Simulation summary

PBE0 predicts that Na2Li2MgZnTe4 in Cm has a calculated band gap of 2.7 eV.

optB88-vdW gives Mg3Pt2Sn2 in R-3m a calculated band gap of 0.0 eV.

DFT (PBEsol) gives Cs2NiRhS4 in P2/c (-2% uniaxial strain along [010]) a calculated band gap of 0.0 eV.

DFT (LDA) gives alpha-Sr2CrO4 a calculated band gap of 0.0 eV. Experimentally, Sr2CrO4 (I4/mmm) has a band gap of 0.3 eV (film, in-plane optical conductivity).

r2SCAN+rVV10 gives W3Mo3Ni2 in P4mm (+3% shear strain between [001] and [110]) a calculated band gap of 0.0 eV.

hybrid DFT (HSE06) gives ZnTa2O6 in P42/mnm (+1.5% biaxial strain in the (100) plane, other dimensions held) a calculated band gap of 4.3 eV. Measurements on unstrained ZnTa2O6 (Pbcn) find a band gap of 4.36 eV.

mBEEF gives TiCoCu in Cmcm a calculated band gap of 0.0 eV.

DFT (r2SCAN) predicts that Ta8Ge in I4/mmm has a calculated band gap of 0.0 eV.

TPSSh gives beta1-K2UF6 a calculated band gap of 2.2 eV.

r2SCAN+rVV10 predicts that SnGeO3 in P-31m has a calculated band gap of 1.5 eV.

CAM-B3LYP gives C4H9N in P21/c (+2.25% shear strain between [100] and [010]) (remark: doubtful: the cell may not be fully relaxed) a calculated band gap of 8.7 eV.

DD-PBE0 predicts that YIn3AlN5 in Imm2 (on the lattice of ScIn3AlN5) has a calculated band gap of 1.5 eV.

hybrid DFT (HSE06) predicts that Au3AgIn2 in P3m1 has a calculated band gap of 0.0 eV.

DFT (PBEsol) predicts that Ti2Co3Al in P4/mmm (-2.25% biaxial strain in the (001) plane, other dimensions held) has a calculated band gap of 0.0 eV.

HSE06+D3 gives TaF5 in P4/n a calculated band gap of 7.5 eV.

hybrid DFT (HSE06) gives SnTe3 in P4/nmm (started as P21/m) a calculated band gap of 0.0 eV.

HSE06@PBE gives MgZnMo2O8 in P2 a calculated band gap of 4.2 eV.

hybrid DFT (HSE06) predicts that AlB3As4 in R3m (on the lattice of AlB3P4) has a calculated band gap of 0.0 eV.

MN12-SX predicts that CaSc2O4 in Pnma has a calculated band gap of 5.5 eV.

HSE06+D3(BJ) predicts that As2SSe2 in R-3m (at 2 GPa) has a calculated band gap of 0.5 eV. Experimentally, As2SSe2 (amorphous) at ambient pressure has an optical gap of 1.62 eV (298 K, glass; edge at 15% transmission, 0.178 cm thick (absorption about 8 cm-1), optical transmission).

DFT (PBEsol) gives CoPt3Ni4 in Imm2 (+2% biaxial strain in the (100) plane) a calculated band gap of 0.0 eV.

hybrid DFT (HSE06) gives CdHgZn6Te8 in Cm (-1.5% uniaxial strain along [010]) a calculated band gap of 1.5 eV.

TASK predicts that Be2STe in I-42d has a calculated band gap of 3.3 eV.

v2-sregTM gives Ta4Ir3 in P6/mmm (on the lattice of Ta4Co3) a calculated band gap of 0.0 eV.

B1WC predicts that Ba3ZnSe4 in R-3c has a calculated band gap of 2.7 eV.

HSE06+D3(BJ) gives Hf3ZrSe3Te5 in P3m1 (at 2 GPa) a calculated band gap of 0.0 eV.

HSE12s gives InGa2Al2P5 in C2221 a calculated band gap of 2.2 eV.

HSE06+D3 predicts that CS2 in P42/mnm (+2.25% biaxial strain in the (001) plane, other dimensions held) has a calculated band gap of 4.2 eV.

GW (G0W0 from r2SCAN) predicts that SrCu2O2 in I41/amd (+1.5% biaxial strain in the (110) plane, other dimensions held) has a calculated band gap of 2.6 eV. When unstrained SrCu2O2 (tetragonal, I41/amd) is measured, the optical gap is 3.3 eV (direct, approximate).

DFT (PBEsol) predicts that Li3UO4 in Pmmm (remark: doubtful) has a calculated band gap of 0.0 eV.

RS-DDH predicts that C10H16O5 in P1 (at 1 GPa) has a calculated band gap of 9.2 eV.

DFT (r2SCAN) predicts that Mo4AlGeC2 in P-6m2 (-1.2% biaxial strain in the (10-10) plane) has a calculated band gap of 0.0 eV.